Simulation summary

| Formula | Space group | Case | Theory | Remark | Computed band gap [eV] | measured |
|---|---|---|---|---|---|---|
| PbIn₄Te₇ | Pmn2₁ | - | r²SCAN+rVV10 | - | 1.69 | - |
| ordered SrLa₄Ge₀.₅Si₂.₅O₁₃ | P1 | - | HSE06 | - | 6.27 | - |
| strontium peroxide | I4/mmm | - | HSE06 | - | 4.59 | - |
| Sc₂O₂(TeO₃) | P2₁/c | - | DD-r²SCANH with spin-orbit coupling | - | 5.95 | - |
| NdFeO3 | Pnma | - | r²SCANh | 4f levels left out | 3.08 | optical gap = 2.06 eV (orthorhombic) |
| Mg₃MnTe₄ | Pmn2₁ | - | HSE06 | - | 3.28 | - |
| NaLi7Mg48Sc8O64 | I4/mmm | - | HSE06 | - | 5.97 | - |
| δ-MoN | P63mc | - | r²SCAN+rVV10 | - | 0.00 | band gap = 0 eV (hexagonal, ordered, a metal, no gap) |
| TbPdAs | Pnma | - | r2SCAN | 4f levels left out | 0.00 | - |
| zinc aluminate spinel | Fd3̄m | - | HSE06 | - | 5.99 | - |
| RbNd₂CuS₄ | Cmcm | - | HSE06 | 4f levels left out | 1.79 | - |
| CsErW2O8 | C2/c | - | DD-r²SCANH | 4f levels left out | 5.82 | - |
| cesium magnesium hexacyanoferrate(II) | Fm3̄m | - | HSE06 | - | 5.82 | - |
| kesterite-type copper zinc germanium selenide | - | nonmagnetic calculation | r²SCANh | - | 1.01 | Cu2ZnGeSe4 (I-4): band gap = 1.38 eV (powder, diffuse reflectance) |
| CaSb₂Se₂F₄ | I4/mmm | - | HSE06 | - | 1.68 | - |
| Bi2MgSnO6 | R3 | - | G0W0 with spin-orbit coupling | - | 4.11 | - |
| potassium tetrafluorocuprate(II) | Cmce | - | r²SCAN+U+rVV10 | - | 2.91 | - |
| HgGa₄As₄S | R3m | - | HSE06+D3 | - | 1.29 | - |
| ordered CdTe₀.₅Se₀.₂₅S₀.₂₅ | I4̄ | - | HSE06 with spin-orbit coupling | - | 1.37 | - |
| CuGa₅Se₈ | C2 | - | HSE06 | - | 1.35 | - |
| Cu₈TlAl₂₇As₁₈Se₁₈ | P4̄m2 | - | r²SCANh | - | 1.44 | - |
| CaAs₂O₆ | P3̄1m | - | HSE06 | - | 5.71 | - |
| Ba₂SrTeO₆ | R3̄ | - | HSEsol | - | 5.55 | - |
| DyInO3 | P63cm | - | GW (G0W0 from r²SCAN) | 4f levels left out | 3.95 | - |
| ordered AgIn₀.₅Ga₀.₅Se₀.₅S₁.₅ | P1 | - | HSE06 | - | 1.66 | - |
| Mg5ZnN4 | Pmmn | start: r²SCAN | GW (G0W0 from r²SCAN) | - | 2.45 | - |
| ordered In₀.₂₅Al₀.₇₅P | P4̄3m | - | HSE06 | - | 2.40 | - |
| LiScSiO4 | Pnma | - | HSE06 | - | 6.65 | - |
| ScZrCN | R3m | - | r2SCAN | - | 0.00 | - |
| Ag2MgSnTe4 | I-4 | - | HSE06 | - | 1.06 | - |
| Bi₈Sb₇AsO₃₂ | P1̄ | - | r2SCAN | - | 3.07 | - |
| CuCdVO₄ | Cmcm | - | r²SCANh | - | 2.04 | - |